formula & space group & case & theory & result & measured \\
\hline
RhPtPb4 & I422 & - & PET-OMAD-S (machine-learned potential) & lowest zone-centre optic mode frequency (negative when imaginary) 48.76 cm-1 & - \\
Bi4SeTe5 & - & two-dimensional (2D) nanosheet, +2% uniaxial strain along the shortest lattice vector, other dimensions fixed & GGA-PBE & CBM effective mass 0.10 m0 & - \\
Fe3Co4Ni5 & P2/m & - & GGA-PBEsol & minimum distance from Co to its nearest neighbors 2.445 Å; longest Co–X distance (X = first-shell neighbor) 2.478 Å & - \\
SrI2 & Pnma & -0.75% uniaxial strain along [100] & PET-MAD-S 1.6 (machine-learned potential) & cell volume per atom 43 Å^3/atom & unstrained SrI2 (Pnma): volume 42.38 Å³/atom (diffraction) \\